First-principles data

HSE06 gives HgMgSe2 (C2/m, no. 12) a calculated band gap E_g of 1.73 eV.

HSE06 predicts that UTlSe2Cl (P2_1/m, no. 11) has a calculated band gap E_g of 2.34 eV.

HSE06 predicts that SrBa2As2 (P-3m1, no. 164) has a calculated band gap E_g of 0.90 eV.

HSE06 predicts that MgGaAlGe (R3m) has a calculated band gap E_g of 0.00 eV.

HSE06 predicts that Ag2Pt5Fe (I4/mmm, no. 139) has a calculated band gap E_g of 0.00 eV.

HSE06 predicts that MnMg3Br8 (R-3m, no. 166) has a calculated band gap E_g of 4.84 eV.

HSE06 gives Pd2OF2 (P1) a calculated band gap E_g of 1.28 eV.

HSE06 gives TiGaBa2Te5 (Cmc2_1, no. 36) a calculated band gap E_g of 1.13 eV.

HSE06 gives AgPd6Rh (P4/mmm, no. 123) a calculated band gap E_g of 0.00 eV.

r2SCAN+rVV10 predicts that C11H13N3O3 (P-1, no. 2) has a calculated band gap E_g of 4.17 eV.

HSE06 predicts that Cu4Ge (I4/m, no. 87) has a calculated band gap E_g of 0.00 eV.

HSE06 predicts that AmBi2O4I (P4/mmm, no. 123) has a calculated band gap E_g of 1.69 eV.

r2SCAN+U gives KMgFeP2O8 (P2_1/c, no. 14) a calculated band gap E_g of 2.88 eV.

r²SCAN predicts that GaIn3 (Pmmn, no. 59) has a calculated band gap E_g of 0.00 eV.

HSE06 predicts that FeV2Se5 (Cmcm) has a calculated band gap E_g of 0.00 eV.

HSE06 gives Li2CePuS4 (P2/m) a calculated band gap E_g of 1.99 eV.

r2SCAN+rVV10 predicts that VSeI (I-4m2, no. 119) has a calculated band gap E_g of 0.68 eV.

HSE06 gives PaGdRa2O6 (Fm-3m, no. 225) a calculated band gap E_g of 5.35 eV.

HSE06 predicts that anti-Ruddlesden-Popper Sr4P2O (I4/mmm, no. 139) has a calculated band gap E_g of 1.92 eV.

r²SCAN gives Y4Mg3Fe (P4/mmm) a calculated band gap E_g of 0.00 eV.

r²SCAN predicts that Au5Ge2 (C2/c) has a calculated band gap E_g of 0.00 eV.

r²SCAN predicts that BaY4Si5O17 (P21/m) has a calculated band gap E_g of 5.57 eV.

HSE06 predicts that Cs3KSb2O5 (Cm) has a calculated band gap E_g of 3.50 eV.

Measurements on TlInSe2 (I4/mcm) find a band gap of 1.18 eV (300 K, optical absorption edge). HSE06 gives tetragonal thallium indium diselenide (I4/mcm, no. 140) a calculated band gap E_g of 1.10 eV.

r²SCAN gives Sn4PtRh3Ba2 (P-4m2, no. 115) a calculated band gap E_g of 0.00 eV.

HSE06 predicts that C15H9BrN2O3S (P-1) has a calculated band gap E_g of 2.93 eV.

As measured, La3AsS5Br2 (Cc) has a band gap of 2.83 eV (monoclinic, Pr3AsS5Cl2 type, powder, 300 K, UV-Vis diffuse reflectance). HSE06 predicts that La3AsS5Br2 (Cc, no. 9) has a calculated band gap E_g of 3.10 eV.

r²SCAN gives MgGa4Al (P-6m2) a calculated band gap E_g of 0.00 eV.

r²SCAN gives CuNa4KO2S (P4/mmm, no. 123) a calculated band gap E_g of 2.01 eV.

r2SCAN+rVV10 predicts that monoclinic Cr5Te8 has a calculated band gap E_g of 0.00 eV.

r²SCAN predicts that Bi3O4F (C2) has a calculated band gap E_g of 2.97 eV.

r2SCAN+rVV10 predicts that C10H16O5 (P1) has a calculated band gap E_g of 5.84 eV.